Computed values

ordered In$_{0.4}$Al$_{0.6}$As$_{0.6}$P$_{0.4}$ (#44) by PBEsol → incompressibility 70 GPa
Nb$_3$Mo$_3$Al$_2$ (#155), at the lattice parameters of W$_3$Mo$_3$Al$_2$ by r2SCAN → resistivity ρ at 300 K 85.6 μΩ cm
rock-salt TaC (Fm-3m), -1.5% biaxial strain in the (110) plane, other dimensions held by PBEsol → lowest optical-branch frequency at the BZ center (negative for an imaginary mode) 584.8 1/cm
ordered Mg$_{0.2}$Zn$_{0.8}$O (#82) by SevenNet-l3i5 (machine-learned potential) → cell volume per atom 12.4 Å³ per atom
Ni$_4$N (#221), (001) in-plane biaxial strain of +2.4%, no out-of-plane cell relaxation by WC → magnetization M 0.31 μB/atom
FrLiZnTeSe (C2221) by HSE06 → calculated minimum direct band gap 2.456 eV
wolframite-type ScNbO$_4$, +2% uniaxial deformation along [001] by r2SCAN → maximum first-shell O–neighbour separation r$_{max}$ 2.184 Å, mean strain normal to the load axis -0.595 %
tetragonal AcBaIO2 (#107) by r2SCAN → orientationally averaged electronic relative permittivity ε$_r$,∞ 3.917, orientationally averaged refractive index in the long-wavelength limit 1.979, birefringence Δn (n$_e$ − n$_o$) -0.099
Na2Ga2O2SSe (Pm), -2% biaxial strain in the (001) plane by evGW0@r2SCAN → calculated minimum direct band gap 4.570 eV
Ga5AlP4As2 (P3m1), -2% uniaxial strain along [11-20] by r2SCAN → calculated minimum direct band gap 1.277 eV
LiRhSe$_2$ (#160) by r2SCAN → cell volume per atom 19.8 Å³ per atom
CdLa2VO6 (R-3), on the lattice of MgLa2VO6 by HSE06 → magnetization M 0.10 μB/atom
ordered Ba$_{0.25}$Sr$_{0.75}$CaSn (#6) by GLLB-SC → electron band mass 0.25 m_e
Mg2Cd3SSe4 (R3m) by r2SCAN → ΔH$_f$ -1.06 eV atom⁻¹
Ga3Al2N4As (R3m) by OFR2 (remark: doubtful) → D(E) averaged from about 0.2 eV below to about 0.2 eV above E$_F$ 0.138 states/eV per atom
Zn3InO4 (I-42m) by r2SCAN+rVV10 → D(E) averaged from about 0.2 eV below to about 0.2 eV above E$_F$ 0.131 states/eV per atom
ordered Ba$_{0.5}$Ca$_{0.5}$CuSi (#164) by LDA → D(E) averaged from about 0.2 eV below to about 0.2 eV above E$_F$ 0.685 states/eV per atom
LaPtIn$_3$ (#107) by PET-OMAD-S (machine-learned potential) (remark: doubtful: it relaxed to a cell whose proportions differ from the given one's by over 8%; without LO-TO splitting) → maximum zone-center phonon frequency (no LO-TO splitting) 191 1/cm
HfV$_3$P$_2$ (#107), (110) biaxial strain, ε = -0.75% by HSE06 (remark: without LO-TO splitting) → maximum zone-center phonon frequency (no LO-TO splitting) 455 1/cm
In$_2$AlAsSb$_2$ (#119), (001) biaxial strain, ε = +4.5% by PBEsol → cell volume per atom 31.8 Å³ per atom
Ga$_2$InN$_2$As (#156) by PET-MAD-S 1.6 (machine-learned potential) → ΔH$_f$ -0.16 eV atom⁻¹
Ca$_3$SeC$_3$ (#187) by WC → cell volume per atom 18.5 Å³ per atom
Y$_2$SiS (#123) by HSE06 → cell volume per atom 23.0 Å³ per atom
AgCuAl$_2$Te$_4$ (#82) by PBEsol (remark: without LO-TO splitting) → maximum zone-center phonon frequency (no LO-TO splitting) 317 1/cm
ordered Cd$_{0.5}$Zn$_{0.5}$SnSb$_2$ (#82) by SevenNet-l3i5 (machine-learned potential) (remark: without LO-TO splitting) → maximum zone-center phonon frequency (no LO-TO splitting) 164 1/cm
SrCdS2O8 (R-3) by PBEsol+D3(BJ) → calculated bandgap energy 4.57 eV
MgLa$_2$YN (#123) by HSE06 → ΔH$_f$ -0.24 eV atom⁻¹
ordered Rb$_{0.25}$K$_{0.75}$AgSe (#107) by PET-MAD-S 1.6 (machine-learned potential) → G$_{VRH}$ 13.99 GPa, E$_{VRH}$ 36.10 GPa, highest Γ-point phonon frequency of the simulation cell 142.8 1/cm, energy of mixing ΔE$_{mix}$ (reference states: KAgSe and RbAgSe, both in space group P4/nmm) 2.590 meV/atom, Poisson's ratio ν$_H$ in the Hill approximation 0.290, v$_L$ (polycrystal) 3.105 km/s
Ni$_2$CuIn$_3$ (#65) by r2SCAN+rVV10 → cell volume per atom 17.2 Å³ per atom
Mg3HgO4 (Pmmm) by PBEsol (remark: without LO-TO splitting) → maximum zone-center phonon frequency (no LO-TO splitting) 569 1/cm
LaNbO$_4$ (#36) by TM → cell volume per atom 13.5 Å³ per atom [lab value: LaNbO4 (C2/c): volume 13.95 Å³/atom (diffraction)]
ZnPt2Si2 (C2/m) by PET-OMAD-S (machine-learned potential) → lowest optical-branch frequency at the BZ center (negative for an imaginary mode) 54.55 1/cm